{"formula": "ZnGeClF3", "sg": "Pmn2_1", "xc": "r2SCAN, of the electrons alone, at long wavelengths", "optical anisotropy Δn": 0.108, "optical refractive index": 1.621}
{"formula": "Li5ScCl8", "sg": "Cmmm", "xc": "r²SCAN", "ΔHf [eV atom⁻¹]": -2.17}
{"formula": "Li2SrV2O7", "sg": "I4/mmm", "xc": "r²SCAN", "vertical energy spacing from the valence band edge to the next band below [eV]": 0.02, "smallest splitting between the lowest and next conduction bands near the conduction band minimum [eV]": 0.01, "smallest separation ΔE_min to the next band for near-edge hole states [eV]": 0.00}
{"formula": "SnI2Cl6", "sg": "P-1", "xc": "optB86b-vdW", "cell volume per atom [A^3/atom]": 30.7}
{"formula": "Li2NiMnO4", "sg": "P2/c", "xc": "r2SCAN+U", "calculated band-gap energy [eV]": 2.04}
{"formula": "ordered Mg0.6Cd0.4", "sg": "P4/mbm", "xc": "r²SCAN", "energy width of the hyperbolic regime [eV]": 0.00, "chroma √(a*² + b*²)": 0.00, "color coordinate L*": 95, "colour coordinate a*": 0.00, "color coordinate b*": 0.00, "lowest plasma energy ħω_p over all polarisations [eV]": 6.51}
{"formula": "Ti2SiSb", "sg": "P6_3/mmc", "xc": "r²SCAN", "cell volume per atom [A^3/atom]": 18.8}
{"formula": "MgPdCl5", "sg": "P-1", "xc": "r2SCAN+rVV10", "density [g/cc]": 3.23, "cohesive energy Ec [eV atom⁻¹]": 3.13}
{"formula": "C14 ZrAl2", "case": "wavelength: 250, thickness: 10", "xc": "GGA-PBE", "lowest plasma energy ħω_p over all polarisations [eV]": 2.09, "reflectance at 250 nm [%]": 58, "quasi-static Q_LSPR (−ε1/ε2) at 250 nm": 0.56, "color coordinate L*": 79, "colour coordinate a*": 0.00, "color coordinate b*": 1}
{"formula": "LiCuWSe4", "sg": "I222", "xc": "HSE", "calculated Eg^dir [eV]": 2.18}
{"formula": "Sr4TlGe3", "sg": "Imm2", "xc": "r²SCAN", "cell volume per atom [A^3/atom]": 30.7}
{"formula": "Pd2PtTl3", "sg": "Cmmm", "xc": "r²SCAN", "electrical resistivity of a square nanowire 8 nm wide at 300 K (r2SCAN) [micro-ohm cm]": 14.0}
{"formula": "Bi2AuGeSe5", "sg": "P2/m", "xc": "HSE", "calculated Eg^dir [eV]": 0.94}
{"formula": "Co3Ge2Si", "sg": "P6/mmm", "xc": "r2SCAN+rVV10", "cell volume per atom [A^3/atom]": 13.0}
{"formula": "BeSeO4", "sg": "I-4", "xc": "r²SCAN", "density [g/cc]": 3.27, "decomposition energy (negative if stable) [meV atom⁻¹]": -63, "cohesive energy Ec [eV atom⁻¹]": 4.38}
{"formula": "TcIr3PtBe3", "sg": "Amm2", "xc": "r²SCAN", "largest local moment [Bohr magnetons]": 1.10, "saturation magnetisation μ_0M_s [T]": 0.00, "magnitude of the spin polarisation of the Fermi-level density of states [%]": 0.0, "FM stabilisation energy against the most favourable competing order [meV per magnetic atom]": -103}
{"formula": "fluorite-type PtGa2", "xc": "linear response in PBEsol", "electron-phonon coupling constant λ": 0.66}
{"formula": "zinc blende BAs", "xc": "r²SCAN", "density [g/cc]": 5.20, "decomposition energy (negative if stable) [meV atom⁻¹]": 19, "cohesive energy Ec [eV atom⁻¹]": 4.63, "expt.": "density = 5.22 g/cm³"}
{"formula": "TlPb2S2F", "sg": "P3m1", "xc": "rev-vdW-DF2", "magnetic moment per atom [μB/atom]": 0.00}
{"formula": "Cs4OCl2", "sg": "I4/mmm", "xc": "r2SCAN+rVV10", "density [g/cc]": 3.74, "decomposition energy (negative if stable) [meV atom⁻¹]": 78, "cohesive energy Ec [eV atom⁻¹]": 3.01}
{"formula": "Li5VO2F4", "sg": "P31m", "xc": "r2SCAN+U", "cell volume per atom [A^3/atom]": 8.1}
{"formula": "LiDyO2", "sg": "P2_1/c", "xc": "r²SCAN", "cell volume per atom [A^3/atom]": 12.9, "expt.": "volume = 13.18 Å³/atom (diffraction)"}
{"formula": "NaLiSO4", "sg": "Pnma", "xc": "r²SCAN", "density [g/cc]": 2.54, "decomposition energy (negative if stable) [meV atom⁻¹]": 14, "cohesive energy Ec [eV atom⁻¹]": 4.42, "expt.": "NaLiSO4 (hexagonal, P31c): density = 2.54 g/cm³"}
{"formula": "Ba5CdSb2", "sg": "I4/mcm", "xc": "r2SCAN+rVV10", "ΔHf [eV atom⁻¹]": -0.88}
{"formula": "BaZnIn3", "sg": "I4mm", "xc": "GGA-PBEsol", "clean-limit coherence length [nm]": 3939, "electron–phonon coupling constant times mean square phonon energy [meV²]": 53, "London penetration depth λL in the clean limit [nm]": 45, "ω_log [meV]": 9.3}
{"formula": "CeFePN", "sg": "P4/nmm", "xc": "r²SCAN", "largest local moment [Bohr magnetons]": 0.67, "saturation magnetisation μ_0M_s [T]": 0.00, "magnitude of the spin polarisation of the Fermi-level density of states [%]": 0.0, "FM stabilisation energy against the most favourable competing order [meV per magnetic atom]": -9.7}
{"formula": "AgGdTe2", "sg": "P3m1", "xc": "HSE", "calculated band-gap energy [eV]": 1.73}
{"formula": "SnICl", "sg": "Pnma", "xc": "a calculation of effective masses (r2SCAN on HSE06+D3's structure, without spin-orbit coupling)", "mean hole effective mass mh* [m_e]": 0.78, "m*_DOS,e [m_e]": 1.41, "minimum directional electron effective mass [m_e]": 0.26, "maximum directional electron effective mass [m_e]": 2.24, "energy of the next band above the CBM at the same k-point, relative to the CBM [eV]": 0.04, "m*_DOS,h [m_e]": 1.41}
{"formula": "CsKCdSiS4", "sg": "I-4", "xc": "r²SCAN", "cell volume per atom [A^3/atom]": 28.1}
{"formula": "K3SbSe4", "sg": "I-43m", "xc": "Pollmann-Büttner model on r2SCAN+rVV10, with the ions' screening", "Eb (direct exciton, electronic + ionic screening) [eV]": 0.2038, "direct exciton radius including ionic screening [Å]": 5.9}
{"formula": "NH4In2I3", "sg": "P3m1", "xc": "rev-vdW-DF2", "calculated band-gap energy [eV]": 1.89}
{"formula": "LiRh6BP3", "sg": "P-6m2", "xc": "r²SCAN", "density [g/cc]": 8.46, "cohesive energy Ec [eV atom⁻¹]": 5.27, "DOS(EF) [per eV per atom]": 0.37}